tetragonal francium lithium mercury telluride FrLiHgTe<sub>2</sub> in No. 119 was studied in DFT-PBEsol, where its C<sub>13</sub> equals 13.90 GPa, its C<sub>33</sub> equals 28.47 GPa, its C<sub>44</sub> equals 12.61 GPa, its optical transition energy (median) equals 3.791 eV, its Voigt-Reuss-Hill Poisson ratio ν<sub>VRH</sub> equals 0.255 and its polycrystalline P-wave velocity equals 2.336 km/s.
Within DFT-r2SCAN, triclinic lead mercury telluride Pb<sub>3</sub>HgTe<sub>4</sub> in No. 1 is found to have a unit cell dimension a of 7.999 Å, a lattice parameter b of 9.090 Å, a c-axis length of 9.192 Å, a D<sub>calc</sub> of 7.952 g/cm3 and a ⟨d<sub>NN</sub>⟩ of 2.990 Å.
Within DFT-r2SCAN, LuCoGaO4 in Cm is found to have a largest local magnetic moment (spin contribution) of 2.518 Bohr magnetons.
orthorhombic CuSbTe<sub>2</sub> in No. 38 was studied in DFT-r2SCAN, where its D<sub>calc</sub> equals 7.214 g/cm3, its ⟨d<sub>NN</sub>⟩ equals 2.728 Å, its unit cell dimension a equals 4.045 Å, its lattice parameter b equals 5.783 Å, its c-axis length equals 8.669 Å and its avg. NN distance at the Cu site (6 neighbors) equals 2.760 Å.
trigonal AgLaSeSO<sub>8</sub> in No. 156 (biaxially strained by -2.4% in the (0001) plane) was studied in DFT-HSE06, where its out-of-plane strain normal to (0001) equals 2.357 %.
Within DFT-PBEsol, LiAgPbN2 in P-4m2 is found to have a C<sub>44</sub> of 28.73 GPa, a Voigt-Reuss-Hill Poisson ratio ν<sub>VRH</sub> of 0.320, a polycrystalline P-wave velocity of 4.082 km/s, a transverse elastic wave velocity in the polycrystal of 2.100 km/s and a θ<sub>D</sub> from elastic constants of 285.3 K.
hexagonal AlBa<sub>6</sub>SbAs in No. 174 was studied in r2SCAN-L, where its computed electronic band gap equals 0.00 eV.
C18H10Cl2P2 in P21/c was studied in r2SCAN+D3(BJ) (remark: doubtful), where its direction-averaged hole mass m<sub>h</sub> (harmonic mean) equals 8.208 m_0.
tetragonal ordered TaW<sub>0.5</sub>Mo<sub>2.5</sub> in No. 139 was studied in DFT-PBEsol, where its C<sub>33</sub> equals 472.0 GPa, its C<sub>44</sub> equals 105.8 GPa, its Voigt-Reuss-Hill Poisson ratio ν<sub>VRH</sub> equals 0.304, its polycrystalline P-wave velocity equals 5.670 km/s, its transverse elastic wave velocity in the polycrystal equals 3.009 km/s and its θ<sub>D</sub> from elastic constants equals 398.5 K.
Within BEEF-vdW, IrCu5 in P4/mmm is found to have an average volume per atom of 12.8 Å³/atom.
SmNiRuGe2 in I-4m2 (at 4.5 GPa) was studied in MVS, where its computed electronic band gap equals 0.00 eV.
Within DFT (LDA), trigonal strontium iridium oxide SrIr<sub>2</sub>O<sub>6</sub> in No. 162 (+2.25% uniaxial deformation along [0001]) is found to have a net magnetization of 0.19 μB/atom.
Within EAM (force field), orthorhombic Fe-Ag-Pt compound Fe<sub>4</sub>Ag<sub>3</sub>Pt<sub>2</sub> in No. 44 is found to have a softest optical mode frequency at q = 0 (negative if unstable) of 68.21 cm^-1.
Within MACE-MPA-0 (machine-learned potential), URh5Al2 in I4/mmm is found to have an average volume per atom of 15.0 Å³/atom.
Within vdW-DF-C09, Ni3Pd2Cu in P-3m1 (at 3 GPa) is found to have a N(E) within ~0.2 eV of E<sub>F</sub> of 1.463 states/eV per atom, a near-E<sub>F</sub> spin polarization of -69.52 % and a largest local magnetic moment (spin contribution) of 0.750 Bohr magnetons.
GeC in P3m1 (on the lattice of SiC) was studied in DFT-HSE06, where its electron band mass equals 0.46 m_0.
Within r2SCAN+SOC, Cd2YPt in Cmcm is found to have a N(E) within ~0.2 eV of E<sub>F</sub> of 0.417 states/eV per atom.
Experimentally, MgO (Fm-3m) at ambient pressure has a band gap of 7.8 eV. cubic magnesium oxide MgO in No. 221 (at p = 12 GPa) was studied in TPSS, where its computed E<sub>g</sub> (direct) equals 4.267 eV.
Within SevenNet-0 (machine-learned potential), tetragonal Mg<sub>2</sub>GePbP<sub>4</sub> in No. 82 (remark: without LO-TO splitting) is found to have a top zone-centre optical mode of 328 cm^-1.
hexagonal Sm-Ag-Pb compound SmAgPb in No. 186 (applied [1-100]–[0001] shear of +0.75%) was studied in DFT-PBEsol, where its ⟨d<sub>NN</sub>⟩ equals 2.978 Å, its shortest center-to-vertex distance in the Pb coordination polyhedron equals 2.856 Å and its longest Pb bond length in the first coordination shell equals 3.486 Å.
Within OFR2, trigonal CuNb<sub>2</sub>CS<sub>2</sub> in No. 156 is found to have an average volume per atom of 14.5 Å³/atom.
tetragonal Y-Ti-Pt compound YTiPt<sub>2</sub> in No. 123 was studied in AM05, where its N(E) within ~0.2 eV of E<sub>F</sub> equals 0.779 states/eV per atom and its Fermi velocity averaged over the Fermi surface equals 3.799 10⁵ m/s.
monoclinic C<sub>6</sub>H<sub>2</sub>Cl<sub>2</sub>Te<sub>4</sub> in No. 14 was studied in rVV10, where its average first-shell bond length around the Te site equals 1.936 Å.
orthorhombic Mg-Cd-Ga compound MgCd<sub>3</sub>Ga<sub>5</sub> in No. 42 (applied [100]–[001] shear of +1.2%) was studied in DFT-HSE06, where its computed electronic band gap equals 0.00 eV.
Within r2SCAN+rVV10, trigonal molybdenum palladium silicide MoPd<sub>3</sub>Si<sub>5</sub> in No. 156 is found to have a N(E) within ~0.2 eV of E<sub>F</sub> of 0.427 states/eV per atom.
Within DFT-PBEsol, Nb6FePd in Pm-3 is found to have an average volume per atom of 16.3 Å³/atom.
tetragonal zirconium iron gallium carbide Zr<sub>2</sub>FeGaC in No. 123 was studied in PET-OMat-S (machine-learned potential) (remark: not the ground state), where its average volume per atom equals 15.7 Å³/atom.
tetragonal barium strontium cobalt carbide BaSrCo<sub>4</sub>C<sub>4</sub> in No. 97 (lattice fixed to that of SrCaCo<sub>4</sub>C<sub>4</sub>) was studied in DFT-HSE06, where its computed electronic band gap equals 0.00 eV.
Within PET-OMat-S+D3(BJ) (machine-learned potential), orthorhombic ordered CdSe<sub>0.125</sub>Te<sub>0.875</sub> in No. 25 is found to have a bulk modulus K of 41 GPa.
cubic potassium niobium oxide KNbO<sub>3</sub> in No. 221 (+1% uniaxial deformation along [001]) was studied in HSE06+BSE, where its optical transition energy (median) equals 5.234 eV.
monoclinic Co-Ag-Cu compound Co<sub>3</sub>AgCu<sub>4</sub> in No. 8 was studied in DFT-HSE06, where its computed electronic band gap equals 0.00 eV.
orthorhombic W<sub>2</sub>Si<sub>3</sub>C<sub>5</sub> in No. 44 (-3% uniaxial deformation along [010]) was studied in DFT-PBEsol, where its average volume per atom equals 11.2 Å³/atom.